First-principles data

Ba2SnSe3F2 in Pnma, orthorhombic; r2SCAN+rVV10; calculated smallest direct gap including spin–orbit coupling (SOC): 2.06 eV
ilmenite-type ZnSnO3 in R-3; r2SCAN meta-GGA; calculated smallest direct gap including spin–orbit coupling (SOC): 2.27 eV; vs measured: band gap 3.7 eV (powder, optical absorption)
ZnIn2Te3Se in P1, triclinic; r2SCAN+rVV10; calculated smallest direct gap including spin–orbit coupling (SOC): 1.06 eV
BiInO3 in R3c, rhombohedral; r2SCAN meta-GGA; calculated smallest direct gap including spin–orbit coupling (SOC): 3.30 eV
BaYAuSe3 in Cmcm; r2SCAN+rVV10; calculated smallest direct gap including spin–orbit coupling (SOC): 1.67 eV
BiMgVO5 in P2_1/c, monoclinic; r2SCAN meta-GGA; calculated smallest direct gap including spin–orbit coupling (SOC): 3.39 eV
RbUO3Cl in P2_1/m, monoclinic; r2SCAN meta-GGA; calculated smallest direct gap including spin–orbit coupling (SOC): 1.66 eV
Ta2O3(SeO4)2 in R-3m, rhombohedral; r2SCAN+rVV10; calculated smallest direct gap including spin–orbit coupling (SOC): 3.30 eV
AlTiTaO6 in P4_2nm, tetragonal; r2SCAN meta-GGA; calculated smallest direct gap including spin–orbit coupling (SOC): 2.47 eV
Tl3NbSe4 in I-43m, cubic; r2SCAN+rVV10; calculated smallest direct gap including spin–orbit coupling (SOC): 2.05 eV
NaBa3AuO6 in R-3c; r2SCAN meta-GGA; calculated smallest direct gap including spin–orbit coupling (SOC): 2.35 eV
1:2 ordered perovskite Ba3ZnTa2O9; r2SCAN meta-GGA; calculated smallest direct gap including spin–orbit coupling (SOC): 4.04 eV
SbP2O6F in C2/c, monoclinic; r2SCAN+rVV10; calculated smallest direct gap including spin–orbit coupling (SOC): 4.61 eV
RbInTe2 in I4/mcm, tetragonal; r2SCAN+rVV10; calculated smallest direct gap including spin–orbit coupling (SOC): 1.68 eV
AgBiSnS4 in Imma, orthorhombic; r2SCAN+rVV10; calculated smallest direct gap including spin–orbit coupling (SOC): 0.80 eV
AgIn4AlTe8 in P-42m, tetragonal; r2SCAN+rVV10; calculated smallest direct gap including spin–orbit coupling (SOC): 0.66 eV